We ran revPBE on NiCr2O4 (Fd-3m) and found that its spin moment of nickel is 1.31 Bohr magnetons and its spin moment of chromium is 2.34 Bohr magnetons. Measurements on NiCr2O4 (Fddd) find an ordered moment of 1.83 μB (for Ni, 2 K, neutron powder diffraction) and an ordered moment of 1.49 μB (for Cr, 2 K, neutron powder diffraction).
We ran SCAN on α-ZrW2O8 and found that its unit-cell parameter a is 9.187 Å. When it is measured, a = 9.154 Å (cubic).
When zircon-type TmPO4 is calculated with vdW-DF3-opt2, the V/N is 12 Å³/atom. In the lab, it shows a volume of 11.62 Å³/atom (diffraction).
When full-Heusler Co2TiGa is calculated with RPBE, the net magnetic moment μ is 0.3 μB/atom. Experimentally, Co2TiGa (Fm-3m) has a saturation moment per atom of 0.2 μB (L2_1).
We ran GGA-PBEsol on ferberite (FeWO4) (P2/c) and found that its ΔHf is -1.8 eV atom⁻¹. When it is measured, the formation enthalpy is -1155 kJ/mol (298 K).
When gamma-Ni31Si12 is calculated with revTPSS, the V/N is 11 Å³/atom. As measured, it has a volume of 11.01 Å³/atom (diffraction).
We ran r²SCAN on SnNb2O6 (C2/c) and found that its unit-cell parameter a is 17.167 Å, its unit-cell edge length b is 4.890 Å and its lattice parameter c is 5.583 Å. As measured, SnNb2O6 (C2/c) has a = 17.12 Å (film, 20 nm, X-ray diffraction, on the paper's own axes).
We ran rev-vdW-DF2 on Na3AlF6 (P21/c) and found that its V/N is 12 Å³/atom. In experiments on it, the volume is 11.75 Å³/atom (diffraction).
We ran MS2 on AlB2-type TaB2 (P6/mmm) and found that its V/N is 9 Å³/atom. In the lab, it shows a volume of 8.90 Å³/atom (diffraction).
When rock-salt TiC (Fm-3m) is calculated with r²SCAN+D4, the unit-cell parameter a is 4.318 Å. Measurements on it find a = 4.33 Å (NaCl type, powder, ball-milled 5 h, nominal composition Ti55C45, XRD).
We ran DFT-LDA on D022 VPt3 (I4/mmm) and found that its spin moment of vanadium is 0.00 Bohr magnetons and its spin moment of platinum is 0.00 Bohr magnetons. Experiment gives VPt3 (phase not stated) an ordered moment of 1 μB (for V, 1.7 K, atomically ordered).
When Ca3Fe2Si3O12 (Ia-3d) is calculated with HSE, the bulk modulus B0 is 153 GPa. Experiment gives Ca3Fe2Si3O12 (Ia-3d) a bulk modulus of 159 GPa (andradite, single crystal, isothermal, static compression).
When Bi12GeO20 (I23) is calculated with r²SCAN, the atomisation energy per atom is 4.00 eV atom⁻¹.
We ran vdW-DF2 on eulytine-type Bi4Ge3O12 and found that its ΔHf is -1.6 eV atom⁻¹.
We ran r²SCAN on MnBr2 (P-3m1) (remark: in its own antiferromagnetic order) and found that its net magnetic moment μ is 0.0 μB/atom.
We ran RPBE on HoPO4 (I41/amd) and found that its V/N is 13 Å³/atom. Experiment gives HoPO4 (I41/amd) a volume of 11.86 Å³/atom (diffraction).
We ran r²SCAN on η-AuSn4 (Ccce) and found that its V/N is 26 Å³/atom. When AuSn4 (Aea2) is measured, the volume is 24.84 Å³/atom (diffraction).
When Sm4GaSbS9 (Aea2) is calculated with r²SCAN, the unit-cell parameter a is 13.704 Å, the unit-cell edge length b is 14.097 Å and the lattice parameter c is 14.343 Å. When Sm4GaSbS9 (Aea2) is measured, a = 13.64, b = 13.983, c = 14.166 Å (293 K, diffraction, on the paper's own axes).
We ran PBE+U on rock-salt NiO and found that its unit-cell parameter a is 4.251 Å. When NiO (Fm-3m) is measured, a = 4.177 Å (undoped).
We ran optB88-vdW on BiCuOSe (P4/nmm) and found that its stiffness matrix element C33 is 95.0 GPa, its stiffness matrix element C44 is 25.4 GPa and its stiffness matrix element C66 is 39.6 GPa.
When D023 HfAl3 is calculated with HSE, the ΔHf is -0.4 eV atom⁻¹. As measured, it has a formation enthalpy of -148 kJ/mol (give or take 0.021, at 300 K, by direct drop calorimetry).
When ZrIr (Pm-3m) is calculated with r²SCAN0, the unit-cell parameter a is 3.295 Å. In the lab, it shows a = 3.318 Å (B2).
When zircon-type YbPO4 is calculated with r²SCAN+rVV10 (remark: with HSE06's ε∞), the maximum Gamma-point phonon wavenumber with the LO-TO correction is 1217 cm^-1.
When AgInTe2 (I-42d) is calculated with MS2, the V/N is 33 Å³/atom. When it is measured, the volume is 33.02 Å³/atom (diffraction).
We ran vdW-DF3-opt2 on barringerite (Fe2P) and found that its unit-cell parameter a is 5.693 Å and its lattice parameter c is 3.452 Å. Experiment gives it a = 5.864, c = 3.456 Å (Fe2P type).
We ran r²SCAN+U on Ca3Cr2Si3O12 garnet and found that its isotropic modulus of rigidity is 95.5 GPa, its Young's modulus of a randomly oriented polycrystal is 239 GPa, its isotropic Poisson's ratio is 0.253, its stiffness matrix element C11 is 310 GPa, its stiffness matrix element C12 is 86.6 GPa and its stiffness matrix element C13 is 86.6 GPa. As measured, it has a shear modulus of 92 GPa (uvarovite, garnet, single crystal, 298 K), a C11 of 304 GPa (uvarovite, garnet, single crystal, 298 K) and a C12 of 91 GPa (uvarovite, garnet, single crystal, 298 K).
When orthorhombic GeS (Pnma) is calculated with r²SCAN+D3 (remark: D3 may have made this false; of the electrons alone, at long wavelengths), the index of refraction (n) is 3.16 and the double refraction is 0.105. Experiment gives GeS (Pnma) a refractive index of 3.5 (single crystal, 298 K, zero-frequency limit, electronic part only).
When 2H-WSe2 is calculated with BLYP (remark: it relaxed far from the starting structure), the maximum Gamma-point phonon wavenumber with the LO-TO correction is 281 cm^-1.
We ran rev-vdW-DF2 on CeRh3 (Pm-3m) and found that its net magnetic moment μ is 0.0 μB/atom.
When K2AgVS4 (Fddd) (using the r2SCAN-rVV10 relaxed structure) is calculated with r²SCANh, the computed Eg (direct) is 2.27 eV.
When ZrTe3O8 (Ia-3) is calculated with DFT-LDA (remark: of the electrons alone, at long wavelengths), the index of refraction (n) is 2.28 and the double refraction is 0.000.
When TmPt3 (Pm-3m) is calculated with r²SCAN+D4, the V/N is 17 Å³/atom. Measurements on it find a volume of 16.48 Å³/atom (diffraction).